First-principles data

Formula; Space group; Case; measured; Theory; Remark; Cell volume per atom [A^3/atom]
Ta2Mn2Cr3Ru; Pmmm; -; -; rMS-RPBEl; doubtful; 14.1
δ′-NbN; P63/mmc; -1.5% uniaxial strain along [11-20]; unstrained NbN (P63/mmc): volume 10.55 Å³/atom (diffraction); DFT (r2SCAN); -; 10.6
carbon dioxide (CO2); P42/mnm; -; CO2 (Pa-3): volume 14.82 Å³/atom (150 K, diffraction); MACE-MPA-0+D3(BJ) (machine-learned potential); doubtful: it relaxed to a cell whose proportions differ from the given one's by over 8%; 17.1
ordered Ca0.5Sr0.5O2; C2/m; at 12 GPa; -; PET-MAD-S 1.6 (machine-learned potential); -; 11.7
iron distannide (FeSn2); Fddd; -; FeSn2 (I4/mcm): volume 18.92 Å³/atom (295 K, diffraction); r2SCAN+rVV10; -; 19.4
Ag2CuInS4; Fmm2; -; -; DFT (r2SCAN); -; 21.9
Fe3Co3Pt2; Fmmm; (010) biaxial strain, ε = -0.75%; -; DFT (PBEsol); -; 12.0
InGa2BP4; Pm; -; -; DFT (r2SCAN); -; 19.2
Mg2InO4; I4/mmm; -; -; DFT (PBEsol); -; 13.0
ordered Mg0.5Cd0.5Se0.5Te0.5; R3m; (10-10) biaxial strain, ε = +1%; -; DFT (PBEsol); -; 30.5
wurtzite indium(III) arsenide; P63mc; -; InAs (F-43m): volume 27.79 Å³/atom (diffraction); DFT (PBEsol); -; 28.1
ZrNiSi3; P2/m; -; -; hybrid DFT (HSE06); -; 14.8
Ga4N2AsSb; P-4m2; -; -; DFT (PBEsol); -; 17.6
Mn3B7O13Br; F-43c; moments aligned in the same direction; Mn3B7O13Br (Pca21): volume 9.70 Å³/atom (diffraction); DFT (r2SCAN); -; 9.6
Ta2Cr3Cu; R-3m; -; -; DFT (PBEsol); -; 13.3
Ag2CuSnTe4; C2; -; -; DFT (PBEsol); -; 29.9
chromium diarsenide (CrAs2); Pnn2; at 10 GPa; -; DFT (r2SCAN); -; 16.3
Pt5Ni; P4/mmm; AFM stacking of FM (110) layers; -; DFT (PBEsol); -; 14.2
NiCrSb2; P63/mmc; -; -; MACE-MPA-0 (machine-learned potential); not the ground state; 19.9
C8H2Cl4O4; C2/m; at 6 GPa; -; rVV10; -; 11.6
LiZn2GaS4; I-42m; (100) biaxial strain, ε = -0.8%; -; DFT (PBEsol); -; 19.2
Cs2MgSnP2; P-4m2; -; -; DFT (r2SCAN); -; 43.7
Sc2Pt9Ga; P4/mmm; -; -; DFT (PBEsol); -; 15.2
RuCuAl4; C2/m; -; -; DFT (PBEsol); -; 13.8